First-principles data

Within DFT-PBEsol, YSc5WO12 (space group No. 1) (+2% biaxial strain parallel to (001)) is found to have a static dielectric constant κ of 33.3. BeTe (space group F-43m) (+6.75% shear strain between [110] and [001]) was studied in DFT-PBEsol, where its static dielectric constant κ equals 8.6. Within DFT-r2SCAN, CsRbLi2Zn2O4 (space group C222) is found to have a static dielectric constant κ of 12.9. AcLuSe3 (space group No. 63) was studied in DFT-PBEsol (remark: doubtful), where its static dielectric constant κ equals 18.6. Within r2SCAN+D3(BJ), SrMg2F6 (space group No. 162) is found to have a static dielectric constant κ of 6.0. MgInAlS4 (space group I-4) was studied in r2SCAN+D4, where its static dielectric constant κ equals 7.4. Within DFT-PBEsol, KYO2 (space group No. 194) is found to have a static dielectric constant κ of 13.7. LaYV2O8 (space group I-4m2) was studied in DFT-r2SCAN, where its static dielectric constant κ equals 12.0. Within DFT-PBEsol, gallium antimonate (space group No. 216) is found to have a static dielectric constant κ of 6.8. BaBO3 (space group No. 1) was studied in DFT-r2SCAN, where its static dielectric constant κ equals 8.2. Within DFT-r2SCAN, KVCl6 (space group No. 148) (remark: doubtful) is found to have a static dielectric constant κ of 15.4. KAsF4 (space group C2) was studied in DFT-r2SCAN, where its static dielectric constant κ equals 6.2. ramsdellite-type titanium dioxide (+1.2% biaxial strain parallel to (100)) was studied in DFT-r2SCAN, where its static dielectric constant κ equals 66.9. In the lab, unstrained TiO2 (rutile, P42/mnm) shows a static permittivity of 173 (single crystal, along the principal crystal axis). GaAl2N3 (space group No. 44) was studied in DFT-r2SCAN, where its static dielectric constant κ equals 8.6. Ca2OsO6 (space group No. 147) was studied in DFT-PBEsol (remark: doubtful), where its static dielectric constant κ equals 33.4. Within DFT-r2SCAN, inverse spinel magnesium orthostannate (space group No. 74) is found to have a static dielectric constant κ of 8.1. In experiments on Mg2SnO4 (alloy, Fd-3m), the static permittivity is 7.6 (microwave cavity). Within DFT-r2SCAN, FrK2F3 (space group No. 164) (ε_[0001] = +1.2%, uniaxial) is found to have a static dielectric constant κ of 7.2. BaSrTe2 (space group No. 166) was studied in DFT-r2SCAN, where its static dielectric constant κ equals 11.0. strontium nitride bromide (space group No. 160) was studied in DFT-PBEsol, where its static dielectric constant κ equals 13.8. Within DFT-PBEsol, strontium gallate (space group No. 62) is found to have a static dielectric constant κ of 15.6. When SrGa2O4 (phase not stated) is measured, the static permittivity is 9.2 (ceramic, at microwave frequency, sintered at 1275 C). ZnSiO3 (space group R3c) was studied in DFT-r2SCAN, where its static dielectric constant κ equals 24.2. ScGaAlN3 (space group P3m1) was studied in DFT-PBEsol, where its static dielectric constant κ equals 37.8. Within DFT-PBEsol, Ag2PbCdCl6 (space group R3) is found to have a static dielectric constant κ of 13.0. Ca4AsSeSCl (space group No. 119) was studied in r2SCAN+D3(BJ), where its static dielectric constant κ equals 11.5. Within DFT-PBEsol, Ca2MgTe3 (space group No. 164) is found to have a static dielectric constant κ of 14.9. Within DFT-r2SCAN, CsKBrI (space group No. 160) (ε_[0001] = +2%, uniaxial) is found to have a static dielectric constant κ of 5.2. K4IBrCl2F4 (space group No. 38) (-3% biaxial strain parallel to (001)) was studied in DFT-PBEsol, where its static dielectric constant κ equals 7.0. Within DFT-PBEsol, Li7TaO6 (space group No. 146) (-1.2% biaxial strain parallel to (0001)) is found to have a static dielectric constant κ of 12.6. Within DFT-PBEsol, hexagonal lithium peroxide (space group No. 194) (shear strain of +1.5% between the [0001] and [11-20] directions) is found to have a static dielectric constant κ of 9.4. Zn2SeS (space group Cm) was studied in DFT-r2SCAN, where its static dielectric constant κ equals 8.9. Within r2SCAN+D3(BJ)-ATM, SrInAlTe4 (space group No. 125) is found to have a static dielectric constant κ of 11.2. boron sulfide (space group No. 36) was studied in DFT-r2SCAN, where its static dielectric constant κ equals 7.9.